Computed values

Compound  Symmetry  System  observed  Method  Remark  Result
Ni5Al3  Cmmm  -  -  EAM (force field)  -  minimum optical phonon frequency ω_min at the Γ point (imaginary modes negative) 105.9 cm^-1
RhCu2Al  F-43m  -  -  rSCAN  -  density of states N(E) averaged over approximately EF ± 0.2 eV 0.410 states/eV per atom; average Fermi velocity 6.892 10⁵ m/s
AlSCl  P3m1  +1% axial strain in the [11̄00] direction  -  HSE06+D3  without LO-TO splitting  maximum zone-center phonon frequency (no LO-TO splitting) 588 cm^-1
ZrYSb  P4/nmm  -  -  r²SCAN+SOC  -  mean atomic volume 26 Å^3/atom
MgGeN₂  R3̄m  (101̄0) biaxial strain, ε = +1.5%  MgGeN2 (Pna21): band gap 4.28 eV (film, optical transmittance)  AM05  -  computed minimum direct band gap 2.738 eV
Hf4RhZn  P4/mmm  +1% biaxial strain in the (001) plane  -  optB86b-vdW  -  mean atomic volume 19 Å^3/atom
HfZnO₃  R3c  with the lattice vectors of ZnGeO₃  -  TASK  -  computed Eg 5.7 eV
Ca₄Sr₂TeSe₅  C2  +1.12% shear, axes [100] and [010]  -  SevenNet-l3i5+D3(BJ) (machine-learned potential)  -  minimum optical phonon frequency ω_min at the Γ point (imaginary modes negative) 75.60 cm^-1
Ir₄MnEr  F4̄3m  -  -  DFT-PBEsol  not the ground state  magnetic moment per atom 1.3 μB/atom
Sr₃CaS₄  P4/mmm  -  -  DFT-PBEsol  -  minimum optical phonon frequency ω_min at the Γ point (imaginary modes negative) 62.85 cm^-1; orientationally averaged electronic relative permittivity εr,∞ 4.934; long-wavelength index of refraction (isotropic average) 2.221; refractive index difference ne − no 0.002
BiHg₃ClI₂  Pm  -  -  SCAN+rVV10  -  mean atomic volume 36 Å^3/atom
AuK₂H₅  I4mm  -  -  DFT (r2SCAN)  -  mean atomic volume 17 Å^3/atom
lithium niobite (NbLiO₂)  -  uniaxially strained by -3% along [112̄0], zero transverse strain  -  DFT (LDA)  -  computed minimum direct band gap 1.519 eV
Al₂V₂Zr  P4/mbm  -  -  MACE-MPA-0 (machine-learned potential)  -  mean atomic volume 16 Å^3/atom
AlIn₇P₈  F4̄3m  -  -  DFT (r2SCAN)  -  formation energy from the elements -0.4 eV atom⁻¹
CoAlF5  Immm  -  -  DFT-PBEsol  -  maximum spin magnetic moment on a single atom 2.599 Bohr magnetons
HfGe  P2₁/m  -  -  DFT (r2SCAN)  -  lattice constant a 3.751 Å; cell parameter along the b axis 3.857 Å; lattice parameter c 5.348 Å; theoretical density 11.51 g/cc; mean distance to the closest neighbouring atom 2.660 Å; average distance between Hf and its 7 nearest neighbours 2.804 Å
PbSrBa₂Se₄  P2/m  (001) biaxial strain, ε = +0.75%  -  DFT (r2SCAN)  -  strain energy per atom 0.769 meV per atom; mean in-plane normal stress in the tension-positive convention 0.489 GPa
Ca₃N₂  P6₃/mmc  -  -  DFT-PBEsol  -  εs 19
CaRb₂Cl₂I₂  I4/mmm  (001) biaxial strain, ε = +1%  -  DFT (r2SCAN)  -  mean atomic volume 39 Å^3/atom
PdAg2Ga  Fmmm  -  -  DFT (r2SCAN)  -  mean atomic volume 16 Å^3/atom
GaInAsSb  P3m1  +1.5% biaxial strain in the (11-20) plane  -  DFT-PBEsol  -  computed Eg 0.0 eV
CdNiRhSc  F4̄3m  -  -  PET-OMat-S (machine-learned potential)  -  longitudinal sound velocity vl (polycrystalline) 4.622 km s⁻¹; polycrystalline shear wave velocity 2.155 km s⁻¹; Debye temperature derived from elastic moduli 286.2 K
Nb₈WTa  P1̄  -  -  hybrid DFT (HSE06)  -  density of states N(E) averaged over approximately EF ± 0.4 eV 0.987 states/eV per atom; highest phonon frequency at q = 0 for the cell used in the calculation 209.5 cm^-1